{"compound": "wurtzite indium(III) phosphide", "system": "(10-10) surface plane, 3.6 Å film", "method": "DFT-LDA", "mean nearest-neighbour distance [Å]": 2.461, "distance between the top and bottom atomic planes of the slab [Å]": 1.800, "shortest nearest-neighbor distance [Å]": 2.461}
{"compound": "cadmium(II) oxide (CdO)", "system": "(10-10) surface slab, about 12 Å thick, with Cu for the outermost Cd", "method": "DFT-LDA", "mean nearest-neighbour distance [Å]": 2.024, "thickness d from the bottommost to the topmost atom [Å]": 9.384, "substituent–host NN distance in the slab [Å]": 1.819}
{"compound": "SnSiO4", "space_group": "Cmmm", "system": "(010) surface plane, 6.5 Å film", "method": "PBE+D3(BJ)", "remark": "doubtful: it includes the strain energy of another functional's geometry", "specific surface energy [J/m^2]": 1.30}
{"compound": "W4S5Se3", "space_group": "P3m1", "system": "neutral Se monovacancy (V_{Se}) (site 3 of 3), 36-atom cell", "method": "PBE+D3(BJ)", "avg. 1NN radial relaxation around the defect (+ outward, − inward) [Å]": -0.079, "maximum displacement of a host atom from its unrelaxed position [Å]": 0.092}
{"compound": "BaPtZnGa", "space_group": "R3m", "system": "neutral Ga on the Pt site (Ga_{Pt}), 32-atom cell", "method": "GGA-PBEsol", "avg. 1NN radial relaxation around the defect (+ outward, − inward) [Å]": 0.004, "maximum displacement of a host atom from its unrelaxed position [Å]": 0.186}
{"compound": "InLiO", "space_group": "P4/mmm", "system": "Co atom occupying a Li lattice site (Co_{Li}), 25% Co", "method": "WC", "remark": "doubtful", "density of states within about 0.4 eV of the Fermi energy [states/eV per atom]": 0.431, "near-EF spin polarization [%]": -55.04}
{"compound": "MoPt2-type VNi2", "system": "(010) surface plane, 5.3 Å film", "method": "GGA-PBEsol", "mean nearest-neighbour distance [Å]": 2.459, "distance between the top and bottom atomic planes of the slab [Å]": 3.488, "shortest nearest-neighbor distance [Å]": 2.440}
{"compound": "cadmium iron oxide (CdFe2O4)", "space_group": "I41/amd", "system": "Al atom occupying a Fe lattice site (Al_{Fe}), 1 in 8", "method": "GGA-PBEsol", "lattice parameter along the a axis [Å]": 6.023, "unit-cell edge length c [Å]": 8.841, "mean dopant–neighbour distance over the 6 closest atoms [Å]": 1.930, "change in cell volume per atom [%]": -1.056}
{"compound": "HfZrVSe6", "system": "2D sheet", "method": "MACE-MPA-0 (machine-learned potential)", "ΔEf [eV atom⁻¹]": -1.09}
{"compound": "CsTi2CP", "space_group": "P4mm", "method": "r²SCAN", "remark": "doubtful", "elastic tensor component C11 [GPa]": 127.9, "elastic tensor component C12 [GPa]": 61.05, "elastic tensor component C13 [GPa]": 14.78, "elastic tensor component C33 [GPa]": 63.56, "elastic tensor component C44 [GPa]": -0.56}
{"compound": "Heusler LiAg2Sn", "system": "Hf atom occupying a Sn lattice site (Hf_{Sn}), 1 in 8", "method": "GGA-PBE", "remark": "doubtful: it includes the strain energy of another functional's geometry", "ΔE_sub [eV]": 1.63}
{"compound": "Au5Sn", "space_group": "R32", "system": "Pb atom occupying a Sn lattice site (Pb_{Sn}), 1 in 4", "method": "GGA-PBEsol", "remark": "doubtful", "density of states within about 0.4 eV of the Fermi energy [states/eV per atom]": 0.255}
{"compound": "Pb5S4Se", "space_group": "C2/m", "method": "revTPSS", "remark": "doubtful", "electron effective mass [m0]": 0.14}
{"compound": "orthorhombic nickel monogermanide", "space_group": "Pnma", "method": "GGA-PBE", "lattice parameter along the a axis [Å]": 5.397, "b-axis length [Å]": 3.485, "unit-cell edge length c [Å]": 5.845, "calculated density [g cm⁻³]": 7.935, "mean nearest-neighbour distance [Å]": 2.355, "shortest nearest-neighbor distance [Å]": 2.355, "experimental value": "a = 5.4, b = 3.45, c = 5.85 Å (powder, X-ray diffraction, on the paper's own axes)"}
{"compound": "HfSSe", "space_group": "C2/m", "method": "DFT-LDA", "calculated band gap Eg [eV]": 0.27}
{"compound": "RbKAl2F8", "space_group": "Cmmm", "system": "neutral F self-interstitial (F_{i}), 24-atom cell", "method": "HSE06@PBE", "calculated width of the largest electronic gap close to EF [eV]": 5.839, "calculated E_gap (HOMO-LUMO) [eV]": 3.700, "net magnetic moment of the simulation cell (spin only) [μ_B]": 1, "highest spin moment of any atom [μ_B]": 0.449}
{"compound": "SiGe", "space_group": "P1", "method": "GGA-PBE", "atomic volume [Å3/atom]": 19.9}
{"compound": "Na3CaLuSe4", "space_group": "P-43m", "system": "neutral Na on the Ca site (Na_{Ca}), 36-atom cell", "method": "GGA-PBEsol", "avg. 1NN radial relaxation around the defect (+ outward, − inward) [Å]": -0.007, "maximum displacement of a host atom from its unrelaxed position [Å]": 0.135}
{"compound": "β-GaAlO3", "space_group": "C2/m", "system": "(100) surface plane, 11.8 Å film", "method": "PBE0@PBE", "ionization energy [eV]": 8.57}
{"compound": "TaMo4", "space_group": "R-3m", "system": "(0001) surface plane, 13.7 Å film", "method": "GGA-PBE", "density of states within about 0.2 eV of the Fermi energy [states/eV per atom]": 0.718}
{"compound": "zinc-blende SnGe", "system": "(110) surface plane, 11.0 Å film, hydrogen-capped", "method": "PET-MAD-S 1.6 (machine-learned potential)", "E_surf with the bulk solid and H2 molecules as reference states [J/m^2]": 0.535}
{"compound": "PtSSe", "space_group": "P21/m", "system": "neutral Pt monovacancy (V_{Pt}), 24-atom cell", "method": "PBE+D3(BJ)", "avg. 1NN radial relaxation around the defect (+ outward, − inward) [Å]": 0.053, "maximum displacement of a host atom from its unrelaxed position [Å]": 0.388}
{"compound": "Ta2NbC3", "space_group": "Immm", "system": "(001) surface plane, 4.7 Å film", "method": "GGA-PBEsol", "mean nearest-neighbour distance [Å]": 2.166, "distance between the top and bottom atomic planes of the slab [Å]": 3.178, "shortest nearest-neighbor distance [Å]": 2.105}
{"compound": "Li3InGa", "space_group": "R3m", "method": "AM05", "density of states within about 0.2 eV of the Fermi energy [states/eV per atom]": 0.201}